First-principles data

YScAl2N4 (space group I-4m2); HSE; calculated band gap 2.12 eV
Cr2Cu4Al5In3 (space group C2); v2-sregTM; calculated band gap 0.00 eV
Cr3As2O8 (space group P-1), in the unit cell of Cu3As2O8; GW (G₀W₀@HSE06); calculated band gap 3.76 eV
Pd2PtNi3 (space group R-3m), in the unit cell of Co2PtNi3; GGA-PBEsol; calculated band gap 0.00 eV
Fe2Pt2Pd5 (space group C2/m), ISPIN = 1; GGA-PBEsol; calculated band gap 0.00 eV
Cs2FeBrF6 (space group I4/mmm), +1.2% uniaxial strain along [110]; HSE12; calculated band gap 3.71 eV
RbFeF6 (space group R-3m), moments aligned in the same direction; HSE; calculated band gap 3.48 eV
VGaSe2 (space group R-3m); HSE; calculated band gap 0.00 eV
In2Al2P3Sb (space group R3m); HSE; calculated band gap 0.33 eV
alpha-cesium perrhenate, under 8 GPa; GGA-PBEsol; calculated band gap 4.31 eV
Sn2Pb2SeTe3 (space group P3m1), in the unit cell of Sn2Hg2SeTe3; HSE; calculated band gap 0.00 eV
magnesium metagermanate ilmenite, ε = -1.5% along [1-100], all other strain components zero; DD-RSH-CAM; calculated band gap 8.01 eV; vs expt.: unstrained MgGeO3 (Pbca): optical gap 5.68 eV (polycrystal, 295 K, diffuse reflectance)
CdGeCl6 (space group R-3), in the unit cell of CdSnCl6; GLLB-SC; calculated band gap 2.96 eV
SrO6Br2 (space group C2/c); rMGGAC; calculated band gap 4.92 eV
BePbHgSe3 (space group Cm); GGA-PBEsol; calculated band gap 0.96 eV
TiPt3Au2 (space group Cmmm); HSE; calculated band gap 0.00 eV
Ti2Te3 (space group R-3); LDA (VWN); calculated band gap 0.00 eV
CaPt2GaSn (space group P4/nmm); N12-SX; calculated band gap 0.00 eV
MgSn5O6 (space group P4mm), -1% biaxial strain parallel to (001); r²SCAN; calculated band gap 0.39 eV
Sn2BiNbO6 (space group R3), +3% strain applied along the [11-20] axis; GW (G₀W₀@r2SCAN); calculated band gap 3.03 eV
Mo3As (space group Pm-3n), in the unit cell of Cr3As; r²SCAN; calculated band gap 0.00 eV
AgAsF4 (space group P4/mmm); RS-DDH; calculated band gap 4.13 eV
Hf3ZrS8 (space group R-3m), +1.2% strain applied along the [1-100] axis; HSE06+D3; calculated band gap 1.82 eV
CS14 (space group R-3m), under 1 GPa; r2SCAN+D3(BJ)-ATM; calculated band gap 2.54 eV
BaAg2SiS3Se (space group P1); r2SCAN0; calculated band gap 2.77 eV
corundum-type gallia; M06-SX; calculated band gap 5.04 eV; vs expt.: band gap 5.1 eV (α, corundum)
ZrNb3Pt8 (space group Immm); LAK; calculated band gap 0.00 eV
Ta2SnS4Se2 (space group P3m1), +1.2% biaxial strain parallel to (0001); r2SCAN+rVV10; calculated band gap 0.00 eV
Ti3TaTl2C2 (space group P3m1), at 3 GPa; HSE; calculated band gap 0.00 eV
anhydrous phase B (Mg14Si5O24); mBJ; calculated band gap 7.10 eV
CoPd4In3 (space group P2/m), -0.8% biaxial strain parallel to (001); PBEsol+DMFT; calculated band gap 0.00 eV
Cd9Li (space group Pmmm); r²SCAN; calculated band gap 0.00 eV